Computed values

| crystal | space group | system | functional | remark | result | measured |
|---|---|---|---|---|---|---|
| InN$_4$Ti$_3$ | Pm-3m | - | DFT-LDA | - | density of states within about 0.2 eV of the Fermi level 0.498 states/eV per atom | - |
| SnBi2Sb2Te7 | P-3m1 | at 1.5 GPa | PBE+D3(BJ) | - | lowest optical phonon at the zone centre (negative if imaginary) 24.78 cm⁻¹ | - |
| Ac2ZnGe | Fm-3m | - | DFT (PBEsol) | without LO-TO splitting | top optical phonon 125 cm⁻¹ | - |
| VZrC2 | R-3m | - | DFT (PBE) | - | theoretical band gap 0.00 eV | - |
| AsMg$_{10}$Zn | Amm2 | - | SevenNet-l3i5 (machine-learned potential) | doubtful: it relaxed to a cell whose proportions differ from the given one's by over 8% | volume 21.6 Å³ per atom | - |
| Hf$_5$N$_8$Sn | R-3m | under biaxial strain of -2% in the (0001) plane | DFT (PBE) | - | mean electron mass 0.31 electron masses | - |
| C$_2$SiZr | P6$_3$mc | under biaxial strain of +1% in the (0001) plane | HSE06 hybrid DFT | - | theoretical smallest direct gap 1.620 eV | - |
| PtTe$_4$V | P2/m | - | DFT-LDA | - | net moment 0.26 μB per atom | - |
| MoNbS$_8$W$_2$ | Pmm2 | - | r2SCAN+D3(BJ) | - | density of states within about 0.4 eV of the Fermi level 0.223 states/eV per atom | - |
| Ga$_4$SSe$_3$ | P3m1 | P3m1 atomic arrangement with 0% mixed pairs | DFT-LDA | doubtful: it includes the strain energy of another functional's geometry | energy of formation -0.58 eV per atom | - |
| AgCuIn$_2$ | Pmm2 | - | DFT (PBEsol) | without LO-TO splitting | top optical phonon 173 cm⁻¹ | - |
| Ge7Sn3 | Imm2 | - | DFT (PBEsol) | - | volume 26.2 Å³ per atom | - |
| Al$_2$GaN$_4$Y | C2/m | under uniaxial strain of +0.5% in the [100] direction | PET-MAD-S 1.6 (machine-learned potential) | - | volume 10.2 Å³ per atom | - |
| Au$_7$Zn | P2/m | under uniaxial strain of +1.5% in the [010] direction | PW91 | - | density of states within about 0.2 eV of the Fermi level 0.294 states/eV per atom | - |
| Ga3AlAs4 | P-4m2 | -1% biaxial strain in the (001) plane | DFT (PBE) | without LO-TO splitting | top optical phonon 372 cm⁻¹ | - |
| cubic germanium(II) selenide | - | - | DFT (PBEsol) | - | shear modulus (Hill average) 50.33 GPa; Young's modulus (Hill average) 121.0 GPa; elastic constant C11 190.8 GPa; elastic constant C12 5.98 GPa; elastic constant C44 32.70 GPa | - |
| germanium(II) fluoride | Pnma | under uniaxial strain of +1.5% in the [010] direction | HSE06@PBE | - | theoretical band gap 5.27 eV | - |
| BC$_5$Hf$_3$Ta$_3$ | Cm | under biaxial strain of -0.8% in the (001) plane | PET-OMat-S (machine-learned potential) | - | energy relative to the unstrained cell 2.733 meV/atom; mean in-plane stress, positive in tension -4.585 GPa | - |
| MgZn3O4 | I-42m | - | DFT (PBEsol) | - | theoretical band gap 1.19 eV | Mg0.25Zn0.75O (alloy, wurtzite, P63mc): band gap = 3.8 eV (film, 300 K, optical absorption) |
| α-wolfram | - | - | DFT-LDA | - | volume 15.4 Å³ per atom | volume = 15.85 Å³/atom (298 K, diffraction) |
| HfZrNbN3 | P-3m1 | - | PET-OMat-S (machine-learned potential) | - | lowest optical phonon at the zone centre (negative if imaginary) 70.65 cm⁻¹ | - |
| CrFeO$_5$Pb | C2/m | - | PBE+U | - | largest spin moment on one atom 3.710 μB | - |
| Se$_4$TeZn$_5$ | I-4m2 | - | r2SCAN meta-GGA | - | volume 23.8 Å³ per atom | - |
| AgBP$_2$S$_6$ | - | two-dimensional crystal, both in-plane lattice constants changed by -1.5% | DFT (PBEsol) | - | ionization potential 5.67 eV | - |